compound; symmetry; theory; volume [Å³ per atom]; measured
calcium ferrite-type MgAl2O4; Pnma; r2SCAN meta-GGA; 8.5; MgAl2O4 (Fd-3m): volume 9.45 Å³/atom (diffraction)
Ce₃Cu₄Ge₄; Immm, orthorhombic; r2SCAN meta-GGA; 18.9; -
CaCoTi(PO₄)₃; R3c, rhombohedral; r2SCAN meta-GGA; 12.7; -
chalcopyrite CuAlSe2; I-42d; r2SCAN+rVV10; 21.4; volume 21.54 Å³/atom (diffraction)
ScZr₂Sb; I4̄, tetragonal; r2SCAN meta-GGA; 23.3; -
TaIrSi; Pnma, orthorhombic; r2SCAN meta-GGA; 14.7; volume 14.64 Å³/atom (diffraction)
CsLaCdTe₃; Cmcm, orthorhombic; r2SCAN+rVV10; 39.3; volume 39.28 Å³/atom (293 K, diffraction)
Ba₂PCl; R3̄m, rhombohedral; r2SCAN meta-GGA; 35.6; volume 35.15 Å³/atom (diffraction)